According to PET-OMat-S+D3(BJ) (machine-learned potential), Hf2SnSSe5 [Cm] (+1% uniaxial strain along [010]) has a V/N of 24.7 Å3/atom. At the PET-OMat-S (machine-learned potential) level, MoFe8 [I4/mmm] shows a formation energy per atom of 0.03 eV/atom. According to LDA, AgMnO2 [C2/m] (-2% biaxial strain in the (100) plane) (remark: not the ground state) has a magnetization M of 0.98 Bohr magnetons per atom. At the HSE level, MgPt2In [I4/mmm] (+3% biaxial strain in the (001) plane) shows a lowest Γ-point phonon frequency excluding acoustic modes (imaginary reported as negative) of 64.99 cm⁻¹. According to HSE, YScGa2N4 [P4mm] (on the lattice of YScIn2N4) has a calculated band gap E_g of 1.19 eV. At the WC level, Y2ZrC3 [I4/mmm] shows a density of states within about 0.2 eV of the Fermi energy of 0.625 states/eV per atom. At the r²SCAN level, YScIn2N4 [C2/m] (-1.2% biaxial strain in the (001) plane) shows a first-shell In bond distance (max.) of 2.472 Å and a (001) out-of-plane strain of 0.996 %. According to PET-OMat-S (machine-learned potential), Au2AgNiIn2 [P-4m2] has a V/N of 21.2 Å3/atom. According to GGA-PBEsol, Mg2Y2HgAu3 [I4mm] has a lowest Γ-point phonon frequency excluding acoustic modes (imaginary reported as negative) of 44.99 cm⁻¹. At the BEEF-vdW level, Ag2WSe4 [I-42m] (remark: doubtful: it relaxed to a cell whose proportions differ from the given one's by over 8%) shows an elastic stiffness coefficient c13 of 3.87 GPa, an elastic stiffness coefficient c33 of 8.89 GPa, an elastic stiffness coefficient c44 of 4.55 GPa and a Poisson's ratio (Hill) of 0.229. According to LDA, ThCr2Si2-type LaCo2P2 [I4/mmm] has a density of states within about 0.2 eV of the Fermi energy of 0.822 states/eV per atom, a spin polarization near the Fermi level of 15.98 % and a largest atomic spin magnetic moment of 0.417 μ_B. As measured, it has an ordered moment of 0.44 μB (for Co, by neutron diffraction, on a polycrystal). According to LDA, LaMo2C2 [I4/mmm] has a density of states within about 0.4 eV of the Fermi energy of 0.521 states/eV per atom. According to GGA-PBEsol, Pb3CdSnS5 [R3m] (-0.5% uniaxial strain along [0001]) has a lowest Γ-point phonon frequency excluding acoustic modes (imaginary reported as negative) of 36.15 cm⁻¹. According to r2SCAN+SOC, ZrTaAg [P4/nmm] has a calculated band gap E_g of 0.00 eV. According to r2SCAN+D3(BJ)-ATM, LaSc2InN [P4/mmm] has a formation energy per atom of -1.07 eV/atom. At the r2SCAN+D3(BJ)-ATM level, RbReCl6 [R-3] (on the lattice of CsReCl6) shows a density of states within about 0.2 eV of the Fermi energy of 0.532 states/eV per atom, a spin polarization near the Fermi level of 100 % and a largest atomic spin magnetic moment of 1.416 μ_B.